{"formula": "MgSiAs2O8", "sg": "#38", "case": "neutral interstitial H atom, simulation box of 24 atoms", "xc": "DFT-PBEsol", "theoretical widest gap near the Fermi level [eV]": 0.872, "theoretical gap between filled and empty levels [eV]": 0.029}
{"formula": "WZ indium monophosphide", "expt.": "InP (P63mc): band gap = 1.42 eV (nanostructure, 300 K, photoluminescence)", "xc": "r2SCAN+rVV10", "theoretical widest gap near the Fermi level [eV]": 1.069, "theoretical gap between filled and empty levels [eV]": 1.069}
{"formula": "anatase hafnium(IV) oxide", "sg": "#141", "expt.": "HfO2 (amorphous): band gap = 5.7 eV (electron energy loss spectroscopy)", "xc": "HSE06@PBE", "theoretical widest gap near the Fermi level [eV]": 6.284, "theoretical gap between filled and empty levels [eV]": 6.284}
{"formula": "In2GaAlN4", "sg": "#82", "case": "Si-for-Ga substitution, sublattice concentration 1/4", "xc": "DFT (LDA)", "theoretical widest gap near the Fermi level [eV]": 1.087, "theoretical gap between filled and empty levels [eV]": 0.000}
{"formula": "ordered Si0.5Ge2.5N4", "sg": "#6", "case": "neutral Ge vacancy (site 4 of 5), simulation box of 28 atoms", "xc": "HSE03", "theoretical widest gap near the Fermi level [eV]": 1.396, "theoretical gap between filled and empty levels [eV]": 0.663, "net spin moment of the cell [μB]": 4, "largest spin moment on one atom [μB]": 0.625}
{"formula": "disodium selenate", "sg": "#70", "case": "neutral Se vacancy, simulation box of 28 atoms", "xc": "TPSS", "theoretical widest gap near the Fermi level [eV]": 2.119, "theoretical gap between filled and empty levels [eV]": 2.119}
{"formula": "Zr3Si3N8", "sg": "#146", "case": "O-for-N substitution (next to 3 Si), sublattice concentration 1/16", "xc": "DFT-PBE", "theoretical widest gap near the Fermi level [eV]": 2.462, "theoretical gap between filled and empty levels [eV]": 0.000}
{"formula": "LiCl", "sg": "Immm", "case": "neutral Xe interstitial, under -2% of biaxial strain in the (110) plane, 32-atom cell", "expt.": "undoped LiCl (phase not stated): band gap = 9.4 eV (minimum gap)", "xc": "PBEsol+D3(BJ)", "theoretical widest gap near the Fermi level [eV]": 4.880, "theoretical gap between filled and empty levels [eV]": 4.880}
{"formula": "ordered Si1.25Ge1.75N4", "sg": "#1", "case": "C-for-N substitution (site 10 of 16), sublattice concentration 1/16", "xc": "HSE06@PBE", "remark": "doubtful", "theoretical widest gap near the Fermi level [eV]": 2.319}
{"formula": "MgCdZn4O6", "sg": "#8", "xc": "DFT-r2SCAN", "theoretical widest gap near the Fermi level [eV]": 1.223, "theoretical gap between filled and empty levels [eV]": 1.223}
{"formula": "HfZrS2Se2", "sg": "#6", "xc": "HSE06@PBE", "theoretical widest gap near the Fermi level [eV]": 1.465, "theoretical gap between filled and empty levels [eV]": 1.465}
{"formula": "Föppl-structure dilithium peroxide", "expt.": "optical gap = 3.0 eV (powder, 295 K, UV/Vis diffuse reflectance)", "xc": "HSE06@PBE", "theoretical widest gap near the Fermi level [eV]": 4.344, "theoretical gap between filled and empty levels [eV]": 4.344}
{"formula": "Ruddlesden–Popper Sr3Ti2O7", "sg": "#139", "case": "N-for-O substitution (site 3 of 3), 14.3% N-doped", "expt.": "undoped Sr3Ti2O7 (I4/mmm): band gap = 3.22 eV (powder, photoelectrochemical photocurrent spectrum)", "xc": "LAK", "theoretical widest gap near the Fermi level [eV]": 1.116, "theoretical gap between filled and empty levels [eV]": 0.000}
{"formula": "MgSn2GeO4", "sg": "#6", "xc": "optB86b-vdW", "theoretical widest gap near the Fermi level [eV]": 1.066, "theoretical gap between filled and empty levels [eV]": 1.066}
{"formula": "Mo2SSeTe2", "sg": "#156", "xc": "PBE+D3(BJ)", "theoretical widest gap near the Fermi level [eV]": 0.386, "theoretical gap between filled and empty levels [eV]": 0.386}
{"formula": "KNaSe", "sg": "Pnma", "case": "Cd substituting for Na, 25% Cd", "xc": "PBE+D3(BJ)", "theoretical widest gap near the Fermi level [eV]": 1.105, "theoretical gap between filled and empty levels [eV]": 0.000}
{"formula": "InGaSeTe", "sg": "#160", "case": "Bi-for-Te substitution, sublattice concentration 1/7", "xc": "DFT (LDA)", "theoretical widest gap near the Fermi level [eV]": 0.299, "theoretical gap between filled and empty levels [eV]": 0.000}
{"formula": "ordered CdS0.1Se0.9", "sg": "#1", "case": "neutral interstitial Se, simulation box of 40 atoms", "xc": "DFT-PBEsol", "theoretical widest gap near the Fermi level [eV]": 0.274, "theoretical gap between filled and empty levels [eV]": 0.274}
{"formula": "ordered In0.5Al0.5Sb", "sg": "#156", "xc": "DFT-PBEsol", "theoretical widest gap near the Fermi level [eV]": 0.406, "theoretical gap between filled and empty levels [eV]": 0.406}
{"formula": "ordered Ga0.5Al1.5O3", "sg": "#146", "case": "In-for-Ga substitution, sublattice concentration 1/4", "expt.": "Ga0.5Al1.5O3 (alloy, R-3c): band gap = 7.88 eV (film, XPS energy-loss onset)", "xc": "HSE06@PBE", "theoretical widest gap near the Fermi level [eV]": 6.255, "theoretical gap between filled and empty levels [eV]": 6.255}
{"formula": "beta-GaSe", "sg": "P63/mmc", "expt.": "band gap = 2.0 eV", "xc": "HSE06@PBE", "theoretical widest gap near the Fermi level [eV]": 1.568, "theoretical gap between filled and empty levels [eV]": 1.568}
{"formula": "Sb2SSeI2", "sg": "#31", "case": "neutral interstitial S, simulation box of 24 atoms", "xc": "PBE+D3", "theoretical widest gap near the Fermi level [eV]": 1.015, "theoretical gap between filled and empty levels [eV]": 1.015}
{"formula": "KBe2BO3F2", "sg": "#155", "case": "Cl-for-O substitution, sublattice concentration 1/12", "expt.": "undoped KBe2BO3F2 (R32): optical gap = 8.43 eV (UV absorption edge)", "xc": "HSE06@PBE", "theoretical widest gap near the Fermi level [eV]": 3.834, "theoretical gap between filled and empty levels [eV]": 2.827, "net spin moment of the cell [μB]": 1, "largest spin moment on one atom [μB]": 0.118}
{"formula": "plumbous fluoride", "sg": "#71", "case": "biaxially strained by +1.6% in the (110) plane", "expt.": "unstrained PbF2 (Fm-3m): band gap = 5.84 eV (298 K, reflectance)", "xc": "HSE06@PBE", "theoretical widest gap near the Fermi level [eV]": 5.631, "theoretical gap between filled and empty levels [eV]": 5.631}
{"formula": "ordered Sn0.5Si0.5O2", "sg": "#113", "case": "neutral Sn on the Si site, simulation box of 24 atoms", "xc": "HSE06@PBE", "theoretical widest gap near the Fermi level [eV]": 4.208, "theoretical gap between filled and empty levels [eV]": 4.208}
{"formula": "ordered CdSe0.8Te0.2", "sg": "#119", "expt.": "CdSe0.8Te0.2 (alloy, P63mc): band gap = 1.56 eV (film, optical absorption)", "xc": "PBE0", "theoretical widest gap near the Fermi level [eV]": 1.819, "theoretical gap between filled and empty levels [eV]": 1.819}
{"formula": "Al2InGaO6", "sg": "#146", "case": "Mo-for-Al substitution (site 2 of 2), sublattice concentration 1/8", "xc": "DFT-r2SCAN", "theoretical widest gap near the Fermi level [eV]": 2.463, "theoretical gap between filled and empty levels [eV]": 1.035}
{"formula": "B3BiAsSb", "sg": "P3m1", "xc": "revPBE", "remark": "doubtful", "theoretical widest gap near the Fermi level [eV]": 0.690, "theoretical gap between filled and empty levels [eV]": 0.690}
{"formula": "YSc3InN5", "sg": "#160", "case": "O-for-N substitution (site 4 of 5), sublattice concentration 1/15", "xc": "SCAN", "theoretical widest gap near the Fermi level [eV]": 1.046, "theoretical gap between filled and empty levels [eV]": 0.000}
{"formula": "demicheleite-(Cl) (BiSCl)", "sg": "Pnma", "case": "neutral Bi vacancy, 24-atom cell", "expt.": "undoped BiSCl (SbSI type, Pnma): band gap = 1.89 eV", "xc": "HSE06@PBE", "theoretical widest gap near the Fermi level [eV]": 1.089, "theoretical gap between filled and empty levels [eV]": 0.690, "net spin moment of the cell [μB]": 1, "largest spin moment on one atom [μB]": 0.134}
{"formula": "Li2TaNbO6", "sg": "#146", "case": "neutral Li on the Nb site, simulation box of 40 atoms", "xc": "PBE0", "theoretical widest gap near the Fermi level [eV]": 4.501, "theoretical gap between filled and empty levels [eV]": 0.869}
{"formula": "RbNaF2", "sg": "R-3m", "case": "neutral F vacancy, 28-atom cell", "xc": "DFT-r2SCAN", "theoretical widest gap near the Fermi level [eV]": 5.219, "theoretical gap between filled and empty levels [eV]": 0.430}